DFT results

1. Fe3Co7 (Amm2, no. 38), -2% biaxial strain in the (001) plane: EAM (force field) mean atomic volume 11.0 Å3/atom
2. PbHgI4 (P3m1, no. 156): optB88-vdW+U orientationally averaged effective hole mass (harmonic average) 0.818 m_0
3. BAl2Sb2As (P3m1, no. 156): SevenNet-l3i5 (machine-learned potential) compression modulus 57 GPa
4. TiCl4 (P2/c, no. 13), -1.6% biaxial strain in the (001) plane: r2SCAN meta-GGA calculated electronic band gap 2.77 eV
5. WMoS4 (Pm, no. 6): DFT-LDA D(E) averaged from about 0.4 eV below to about 0.4 eV above EF 0.307 states/eV per atom
6. CaF2-type NiSi2, +3% uniaxial strain along [001], other dimensions held: DFT (PBEsol) D(E) averaged from about 0.2 eV below to about 0.2 eV above EF 0.304 states/eV per atom, Fermi-surface average of vF 6.792 10⁵ m/s, ΔE vs. the undeformed cell 6.777 meV atom⁻¹, uniaxial stress (+ tensile, − compressive) 5.576 GPa
7. AlN (Fm-3m, no. 225): HSE06@PBE calculated electronic band gap 5.78 eV; vs expt.: AlN (hexagonal): band gap 6.2 eV (300 K, direct)
8. BaSrZr2O6 (Amm2, no. 38): DFT (PBE) calculated electronic band gap 3.30 eV
9. L10 AuPd: DFT (PBE) compression modulus 155 GPa
10. RuPt (P-6m2, no. 187), at 8 GPa: PET-MAD-S 1.6 (machine-learned potential) mean atomic volume 14.0 Å3/atom
11. TaNbO5 (Pmc21, no. 26): DFT (PBE) calculated direct band gap 2.734 eV
12. AgLi2CuS2 (P-6m2), at 4 GPa: HSEsol calculated electronic band gap 1.30 eV
13. Mo4S6SeTe (Pm, no. 6), +0.75% shear strain between [010] and [001]: PBE+D3(BJ) orientationally averaged effective hole mass (harmonic average) 0.889 m_0, ΔE vs. the undeformed cell 0.068 meV atom⁻¹, shear stress 0.160 GPa
14. LaPt2Si (R-3m, no. 166): DFT (PBE) D(E) averaged from about 0.2 eV below to about 0.2 eV above EF 0.436 states/eV per atom, Fermi-surface average of vF 6.313 10⁵ m/s
15. Ga3AlO6 (Cm, no. 8): DFT (PBE) electron band mass 0.26 m_0
16. CaSnZr2S6 (P4/mmm): SevenNet-l3i5 (machine-learned potential) enthalpy of formation -1.11 eV atom⁻¹
17. InAl2P3 (P3m1): r²SCAN+rVV10 mean atomic volume 18.1 Å3/atom
18. AlB3As4 (P-43m, no. 215), -4.5% biaxial strain in the (001) plane: MACE-MPA-0 (machine-learned potential) mean atomic volume 15.3 Å3/atom
19. Hf4C3N (R-3m, no. 166), -2.4% biaxial strain in the (11-20) plane: PET-OMat-S (machine-learned potential) ΔE vs. the undeformed cell 24.52 meV atom⁻¹, mean in-plane stress σ∥ (positive = tensile) -13.86 GPa
20. half-Heusler YPtSb: DFT (PBEsol) electron band mass 0.05 m_0
21. GeTe (P63/mmc, no. 194), on the lattice of SnTe: r2SCAN meta-GGA (remark: doubtful) orientationally averaged effective hole mass (harmonic average) 0.159 m_0; vs expt.: GeTe (R3m): hole mass 0.3 m_e (2e+20 carriers per cm³, density-of-states)
22. orthorhombic tridymite (SiO2) (C2221, no. 20), -2.4% uniaxial strain along [100]: DFT (PBE) static relative permittivity 4.0; vs expt.: unstrained SiO2 (amorphous, fused quartz): static permittivity 3.9 (at 1 MHz)
23. β-HgS (F-43m): r2SCAN meta-GGA mean atomic volume 26.2 Å3/atom; vs expt.: volume 25.05 Å³/atom (diffraction)
24. CaPbZr2O6 (Pmm2, no. 25): r2SCAN meta-GGA (remark: doubtful) orientationally averaged effective hole mass (harmonic average) 2.514 m_0
25. PbSiCSn (R3m, no. 160): vdW-DF-cx D(E) averaged from about 0.2 eV below to about 0.2 eV above EF 0.362 states/eV per atom, Fermi-surface average of vF 8.255 10⁵ m/s
26. Cu2InGaO4 (P-3m1, no. 164), +0.8% biaxial strain in the (10-10) plane: DFT (PBE) unit cell dimension c 11.74 Å, calculated density 6.044 g/cm3, ⟨dNN⟩ 1.929 Å, shortest center-to-vertex distance in the O coordination polyhedron 1.867 Å, distance from O to its farthest first-shell neighbor 2.091 Å, relative change in the (10-10) interplanar spacing -0.798 %
27. NiAlCo (P3m1, no. 156), on the lattice of NiIrCo: DFT (PBEsol) magnetization M 0.00 μB per atom
28. HfCl4 (P2/c): PBE+D3(BJ) unit-cell edge length a 6.289 Å, lattice constant b 7.339 Å, unit cell dimension c 6.176 Å, calculated density 3.942 g/cm3, ⟨dNN⟩ 2.384 Å, angle β between the conventional lattice vectors a and c 108.8 deg; vs expt.: a = 6.327, b = 7.377, c = 6.2 Å (diffraction, on the paper's own axes), density 3.9 g/cm³
29. InGaAs2 (P3m1): DFT (PBE) (remark: doubtful) arithmetic mean of the Voigt and Reuss shear moduli 28.32 GPa, E_Hill 72.05 GPa, C11 90.49 GPa, C12 39.01 GPa, C13 24.89 GPa, C33 116.0 GPa
30. La2NiSnO6 (P21/c, no. 14), +1.5% biaxial strain in the (001) plane, other dimensions held: MACE-MPA-0 (machine-learned potential) ΔE vs. the undeformed cell 5.561 meV atom⁻¹, mean in-plane stress σ∥ (positive = tensile) 4.326 GPa
31. Au6SnGe (Pmm2, no. 25), -2.4% biaxial strain in the (001) plane: DFT (PBE) mean atomic volume 18.8 Å3/atom
32. PtNiSi2 (Pmc21), at 15 GPa: DFT (PBEsol) distance from Si to its farthest first-shell neighbor 2.657 Å, relative volume change -6.464 %